Calculated properties

MACE-MPA-0 (machine-learned potential) run on Al₂CuRu in Cmmm, #65 finished: volume = 13.3 Å3/atom
PET-OMat-S+D3(BJ) (machine-learned potential) run on aluminum nitride (AlN) in P6₃/mmc, #194 finished: volume = 8.4 Å3/atom [experiment: AlN (P63mc): volume 10.43 Å³/atom (diffraction)]
hybrid DFT (HSE06) run on SiGe in P3m1 finished: volume = 21.4 Å3/atom
DFT (r2SCAN) run on ordered Ga₀.₈Al₀.₂P in I4̄, #82 finished: volume = 20.3 Å3/atom
DFT (r2SCAN) run on CrMo₂W in F4̄3m, #216, -1.5% biaxial strain in the (001) plane finished: volume = 14.4 Å3/atom
rev-vdW-DF2 run on Hg₂SrSi₂ in I4/mmm, #139 finished: volume = 24.0 Å3/atom
rev-vdW-DF2 run on ordered Ba₀.₅Sr₀.₅Pb₂Te₃ in C2/m, #12 finished: volume = 37.5 Å3/atom
PET-OMAD-S (machine-learned potential) run on Hg₂MgO₃ in P3m1, #156 finished: volume = 15.2 Å3/atom